DFT results

1. IrSi4O10 (space group P4/ncc, No. 130), on the lattice of CoSi4O10: DD-r2SCANH maximum atom-resolved spin moment 1.609 Bohr magnetons
2. CoNi4Ag3 (space group P4mm), +3% biaxial strain in the (100) plane: EAM (force field) volume 13.9 A^3/atom
3. MoCo7 (space group P-6m2, No. 187): HSE (remark: doubtful: the run may have ended in a false, metastable or unconverged electronic or spin state; without LO-TO splitting) top zone-centre optical mode 346 1/cm
4. SnHgZn2S4 (space group I-42m, No. 121), -3% biaxial strain in the (001) plane: DD-PBE0 calculated minimum direct band gap 2.070 eV
5. LiScPb2O6 (space group R3): SevenNet-0+D3(BJ) (machine-learned potential) bulk modulus B_0 93 GPa
6. NbMnFe (space group Imma, No. 74): LAK DOS within ~0.2 eV of E_F 1.135 states/eV per atom
7. PdCo3Au3In5 (space group P3m1, No. 156): HSE DOS within ~0.4 eV of E_F 0.346 states/eV per atom, spin polarisation near the Fermi level -15.52 %, maximum atom-resolved spin moment 1.971 Bohr magnetons
8. La4TiAsTe2 (space group P2/m, No. 10): HSE calculated energy gap 0.00 eV
9. Na2FeRuO6 (space group R-3, No. 148): GGA-PBEsol cell length a 5.242 Å, c 12.76 Å, ρ_calc 4.906 g/cm^3, mean nearest-neighbour distance 1.950 Å
10. anticotunnite Li2O, +1.5% uniaxial strain along [001], other dimensions held: GGA-PBEsol elastic strain energy 0.469 meV atom⁻¹, σ (uniaxial, tension positive) 2.136 GPa
11. SiP4Se7 (space group P-3m1, No. 164): r2SCAN+rVV10 (remark: doubtful: the gap is so narrow that the bands may be crossed or inverted) calculated minimum direct band gap 0.194 eV
12. FeNi6Sb (space group P4/mmm, No. 123): GGA-PBEsol volume 11.6 A^3/atom
13. C6H4BrNO (space group P21, No. 4), at 1 GPa: rVV10 (remark: without LO-TO splitting) top zone-centre optical mode 3162 1/cm
14. Pt2SbN3 (space group P21): r²SCAN DOS within ~0.4 eV of E_F 0.198 states/eV per atom
15. Li2TiBr6 (space group P-31m): rev-vdW-DF2 volume 25.2 A^3/atom
16. KAgC2N2 (space group R-3m, No. 166), -1% uniaxial strain along [1-100]: TASK hole effective mass m_h* harmonically averaged over directions 3.569 m0
17. UWN4 (space group P4/mmm, No. 123), +0.5% biaxial strain in the (001) plane: GGA-PBEsol DOS within ~0.2 eV of E_F 0.401 states/eV per atom, elastic strain energy 1.111 meV atom⁻¹, direction-averaged in-plane stress σ_ip (positive for tension) 3.224 GPa
18. Sr6In2O (space group Fm-3m, No. 225): r2SCAN+rVV10 volume 33.2 A^3/atom
19. K2PdH6 (space group Fm-3m): r²SCAN bulk modulus B_0 17 GPa
20. VNi2Te6 (space group C2/m): rVV10 volume 26.1 A^3/atom
21. FePd3 (space group I4/mmm, No. 139): HSEsol DOS within ~0.2 eV of E_F 0.330 states/eV per atom, spin polarisation near the Fermi level -27.60 %, maximum atom-resolved spin moment 3.741 Bohr magnetons [measured: FePd3 (phase not stated): ordered moment = 3 μB (for Fe)]
22. double perovskite LiLa2NbO6, -0.5% uniaxial strain along [001]: PET-MAD-S 1.6+D3(BJ) (machine-learned potential) volume 12.5 A^3/atom
23. CO2 (space group P42/mnm, No. 136): PET-MAD-S 1.6+D3(BJ) (machine-learned potential) volume 14.2 A^3/atom [measured: CO2 (Pa-3): volume = 14.82 Å³/atom (150 K, diffraction)]
24. LuNi3Si2 (space group P6/mmm), +1.5% biaxial strain in the (0001) plane: rev-vdW-DF2 DOS within ~0.2 eV of E_F 0.642 states/eV per atom
25. NaClF (space group I4/mmm, No. 139): GGA-PBEsol calculated minimum direct band gap 2.092 eV
26. Si2C3 (space group R3m, No. 160): LDA DOS within ~0.2 eV of E_F 0.134 states/eV per atom
27. Nb4MnRu (space group Pmmn, No. 59): r2SCAN-L (remark: doubtful: it includes the strain energy of another functional's geometry) heat of formation -0.13 eV atom⁻¹
28. Sc4FeZn3 (space group P4/mmm): HSEsol calculated energy gap 0.00 eV
29. Ti4CoNi3 (space group Cm, No. 8): GGA-PBEsol heat of formation -0.41 eV atom⁻¹
30. Ta3Si5C8 (space group P3m1, No. 156): SevenNet-l3i5 (machine-learned potential) heat of formation -0.07 eV atom⁻¹
31. CdSn2O2Cl2 (space group C2/m): HSE06+BSE n at 589 nm including e–h interaction 2.471
32. Al2Se3 (space group I41md): WC effective mass of electrons 0.32 m0